Within LDA, SnTiS2Se2 (P3m1, no. 156) (remark: doubtful: the gap is so narrow that the bands may be crossed or inverted) is found to have a calculated smallest direct gap of 0.240 eV.

Within AM05, Be (P63/mmc, no. 194) is found to have a volume of 7.8 Å³/atom. In the lab, it shows a volume of 8.11 Å³/atom (diffraction).

In5GaN6 (P3m1, no. 156) was studied in PET-OMat-S (machine-learned potential), where its volume equals 15.4 Å³/atom.

ReAsF (P-6m2, no. 187) was studied in rev-vdW-DF2, where its formation energy equals -0.11 eV/atom.

Within PBEsol, HfZrSi2Se8 (Pmm2, no. 25) (under an applied pressure of 7.5 GPa) is found to have a volume of 20.1 Å³/atom.

Within SevenNet-l3i5 (machine-learned potential), Fe3Co2 (P4/mmm, no. 123) is found to have a volume of 11.7 Å³/atom.

ZnGeN2 (P3m1) was studied in MACE-MPA-0 (machine-learned potential), where its energy relative to the P21/c structure equals 98.10 meV/atom.

Within LDA, LiAgH2 (Pmn21, no. 31) (remark: without LO-TO splitting) is found to have a highest zone-center phonon frequency of 1377 cm-1.